First-principles data

AlCaSi [P6_3/mmc] by r2SCAN -> atomic volume 22 Å³ per atom
ThLaN2 [P4/mmm] by r2SCAN -> atomic volume 18 Å³ per atom
InOF [Fddd] by r2SCAN -> atomic volume 13 Å³ per atom [lab value: volume = 12.48 Å³/atom (diffraction)]
Rb26Si6O25 [P-3] by r2SCAN -> atomic volume 22 Å³ per atom
RbPbBr3 [R-3] by r2SCAN+rVV10 -> atomic volume 40 Å³ per atom
IrCa2 [Fm-3m] by PBE -> atomic volume 27 Å³ per atom
Pd13Y3Sb2 [P4/mmm] by r2SCAN -> atomic volume 18 Å³ per atom
beta-vanadium oxyphosphate [Pnma] by r2SCAN+rVV10 -> atomic volume 12 Å³ per atom [lab value: volume = 11.87 Å³/atom (diffraction)]